crystal, symmetry, system, experiment, method, remark, result
NaTiS2, R-3m, -, "a = 3.469, c = 20.58 Å (diffraction)", PBEsol, -, lattice parameter a 3.474 Å; unit cell dimension c 20.08 Å; mass density 3.204 g/cm^3; mean distance to the closest neighbouring atom 2.539 Å
AuCuSn2, P-3m1, -, -, PET-MAD-S 1.6 (machine-learned potential), without LO-TO splitting, highest phonon wavenumber at q = 0 (without LO–TO splitting) 204 cm-1
half-Heusler GePtTi, -, pressure: 3 GPa, -, PET-OMAD-S (machine-learned potential), -, longitudinal sound velocity vl (polycrystalline) 4.946 km/s; polycrystalline shear wave velocity 2.421 km/s; θD from the mean sound velocity 315.1 K
tetragonal AsNbSi, No. 129, "(001) biaxial strain, ε = -2%", unstrained AsNbSi (P4/nmm): volume 16.04 Å³/atom (diffraction), PBE, -, V/N 15.9 Å^3/atom
cubic N3Sc4Se, No. 221, -, -, LDA, doubtful: it includes the strain energy of another functional's geometry, formation energy from the elements -1.82 eV atom⁻¹
rosiaite-type lead metaantimonate, -, -, volume 14.49 Å³/atom (diffraction), PET-OMAD-S (machine-learned potential), -, V/N 14.7 Å^3/atom
hexagonal N3TaW2, No. 189, -, -, WC, -, formation energy from the elements -0.84 eV atom⁻¹
w-boron nitride, -, pressure: 10 GPa, "BN (wurtzite (B4), P63mc) at ambient pressure: a = 2.55, c = 4.215 Å (X-ray powder diffraction); BN (wurtzite, P63mc) at ambient pressure: density 3.49 g/cm³ (calculated from X-ray data)", PBEsol, -, lattice parameter a 2.521 Å; unit cell dimension c 4.171 Å; mass density 3.589 g/cm^3; mean distance to the closest neighbouring atom 1.547 Å; min. B–1NN distance 1.547 Å; distance from boron to the furthest atom in its first coordination sphere 1.561 Å
tetragonal AlCuIr2, No. 123, -, -, LDA, -, K0 272 GPa
cubic CaGe4Mg7, No. 215, -, -, PBEsol, -, electron effective mass m* 0.24 m₀
B2 IrSc, No. 221, -, -, PET-OMAD-S (machine-learned potential), without LO-TO splitting, highest phonon wavenumber at q = 0 (without LO–TO splitting) 211 cm-1
α-germanium telluride, -, "(0001) biaxial strain, ε = -1%", -, PET-OMAD-S (machine-learned potential), -, strain-induced change in total energy 1.192 meV/atom; mean biaxial stress (tension positive) -0.743 GPa